Compound; Symmetry; Case; Method; Result; expt.
In6PAs5; C222, #21; under biaxial strain of +3% in the (100) plane; hybrid DFT (HSE06); calculated electronic band gap 0.16 eV; -
KInP2S7; C2, #5; at a pressure of 0.5 GPa; DFT (PBEsol); calculated electronic band gap 2.05 eV; -
Cd4Zn2S3Te3; Cm, #8; under biaxial strain of +1% in the (001) plane; hybrid DFT (HSE06); calculated electronic band gap 1.02 eV; -
Cu2CdSiS2Se2; C2, #5; -; r2SCAN+D4+SOC; formation energy from the elements -0.58 eV per atom; -
ordered MnAl1.5Ga1.5; C222, #21; -; DFT (r2SCAN); magnetic moment per atom 0.55 Bohr magnetons per atom; -
Co5Ni3; Cmmm, #65; ε_[100] = +1.5%, uniaxial; PBEsol+SOC; magnetic moment per atom 1.28 Bohr magnetons per atom; -
Lu6AsS4; Cmcm, #63; -; SevenNet-l3i5 (machine-learned potential); formation energy from the elements -1.61 eV per atom; -
Cr4Mo; R-3m, #166; -; PET-OMat-S (machine-learned potential); "Voigt–Reuss–Hill shear modulus 106.9 GPa; VRH Young's modulus 274.6 GPa; c11 347.8 GPa; c12 136.4 GPa; c13 153.7 GPa; c33 328.9 GPa"; -
Ta3MoSe8; Imm2, #44; ε_[100] = +1%, uniaxial; r2SCAN+D3(BJ); "lattice parameter a 3.452 Å; cell parameter along the b axis 25.80 Å; cell length c 5.908 Å; calculated density 8.021 g/cm3; ⟨dNN⟩ 2.570 Å; shortest center-to-vertex distance in the Mo coordination polyhedron 2.550 Å"; -
ordered Ga0.8Al0.2Sb; Cm, #8; -; DFT (LDA); calculated electronic band gap 0.25 eV; Ga0.8Al0.2Sb (alloy, F-43m): band gap = 0.94 eV (300 K, cast ingot, p-type 8.6e17 to 2.8e18 cm-3, optical)
Tl2CrF6; P-3m1, #164; -; CHGNet 0.3.0 (machine-learned potential); lowest zone-center optical phonon frequency (negative if imaginary) 23.30 1/cm; -
LiAgAl2Se4; I-42m, #121; -; LDA (VWN); conduction-band effective mass 0.19 m_0; -
AgHgPS4; I-4, #82; -; BEEF-vdW; direction-averaged hole mass mh (harmonic mean) 0.727 m_0; -
cinnabar (HgS); P3221; at 1.5 GPa; rev-vdW-DF2; mean atomic volume 22.9 Å³ per atom; HgS (P3221) at ambient pressure: volume = 23.55 Å³/atom (diffraction)
LuSF; R-3m, #166; shear strain of +2.25% between the [0001] and [11-20] directions; hybrid DFT (HSE06); calculated electronic band gap 3.35 eV; -
ordered Sn0.5Si0.375Ge0.125; P3m1, #156; ε_biax = +1.5% in the (0001) plane, all other strains zero; DFT (PBEsol); "strain energy per atom 5.075 meV/atom; mean in-plane stress σ∥ (positive = tensile) 2.078 GPa"; -